Calculated properties

mBEEF gives ReB2-type RuB2 an E_form of -0.23 eV/atom.
r²SCAN+D4 gives tetragonal ordered Mg0.2Zn0.8Se [I-4m2] (-4.5% isotropic strain within the (001) plane) a minimum optical phonon frequency ω_min at the Γ point (imaginary modes negative) of 44.05 1/cm, an orientationally averaged electronic relative permittivity ε_r,∞ of 5.934, a long-wavelength index of refraction (isotropic average) of 2.436 and an optical birefringence (extraordinary minus ordinary) of 0.041.
AM05 gives monoclinic ordered Ag2Si0.5Ge0.5SeS2 [Cm] (remark: doubtful: it includes the strain energy of another functional's geometry) an E_mix (ref. Ag4SiGeSe6 and Ag4SiGeS6, both Cm) of -16.06 meV/atom.
CHGNet 0.3.0 (machine-learned potential) gives monoclinic Sn5GeSi3C3 [Cm] (-1% isotropic strain within the (010) plane) a minimum optical phonon frequency ω_min at the Γ point (imaginary modes negative) of 41.78 1/cm.
PBEsol predicts that monoclinic Bi2InSe4Cl [C2/m] has a conduction-band effective mass of 0.20 m₀.
r2SCAN predicts that Hf3Co [P4/mmm] has a minimum optical phonon frequency ω_min at the Γ point (imaginary modes negative) of 72.09 1/cm.
PBEsol predicts that hexagonal AuCuAl2O4 [P-6m2] has a B_0 of 188 GPa.
r2SCAN gives hexagonal LaInO3 [P6_3/mmc] a unit-cell parameter a of 3.837 Å, a unit-cell parameter c of 12.32 Å, a crystal density of 6.382 g/cc and an average nearest-neighbor distance of 2.173 Å.
optPBE-vdW gives rhombohedral Co2NiIn2 [R3m] (remark: doubtful: it relaxed to a cell whose proportions differ from the given one's by over 8%) an E_form of 0.19 eV/atom.
PBEsol gives B2 RuAl (-3.6% uniaxial strain parallel to [001]) a density of states N(E) averaged over approximately E_F ± 0.2 eV of 0.749 states/eV per atom, an avg. Fermi velocity v_F of 5.810 10⁵ m/s, a ħω_p (directional average) of 7.988 eV, a free-carrier plasma energy in the ab plane of 7.912 eV, a c-axis unscreened plasma energy of 8.137 eV and a bulk resistivity × MFP, directional mean of 5.502 10⁻¹⁶ Ω m².
HSE06 gives AgGaGeSe4 [I-4] (+2.4% uniaxial strain along [100], other dimensions held) a computed minimum direct band gap of 2.186 eV, an E_strain of 2.174 meV/atom and an axial stress under uniaxial loading (tensile positive) of 1.105 GPa. As measured, unstrained Ag0.5Ga0.5Ge0.5Se2 (alloy, I-42d) has a band gap of 2.01 eV (UV-Vis diffuse reflectance).
PBEsol gives monoclinic Pd3Pt5B4 [Cm] a density of states N(E) averaged over approximately E_F ± 0.4 eV of 0.269 states/eV per atom, a G_Hill of 53.85 GPa, an aggregate Young's modulus Y (VRH) of 149.9 GPa, a Γ-point frequency of the computational cell's topmost phonon branch of 688.6 1/cm, an E_mix (ref. Pd2B and Pt2B, both Pnnm) of -19.46 meV/atom and a ν (Hill average) of 0.392.
PBEsol predicts that LiNbO3-type MgSiO3 (under 4.5 GPa pressure) (remark: without LO-TO splitting) has a highest phonon wavenumber at q = 0 (without LO–TO splitting) of 855 1/cm. When MgSiO3 (R-3) at ambient pressure is measured, the highest zone-centre phonon is 802 cm⁻¹ (powder, 293 K, Raman spectroscopy).
PBEsol predicts that trigonal LaGa2Ge2 [P-3m1] has a B_0 of 70 GPa.
HISS gives orthorhombic RuGe [Pnma] a density of states N(E) averaged over approximately E_F ± 0.4 eV of 0.439 states/eV per atom and a Γ-point frequency of the computational cell's topmost phonon branch of 295.9 1/cm.
PBEsol predicts that monoclinic YBi3O2S4 [Cm] has an orientationally averaged electronic relative permittivity ε_r,∞ of 11.99 and a long-wavelength index of refraction (isotropic average) of 3.463.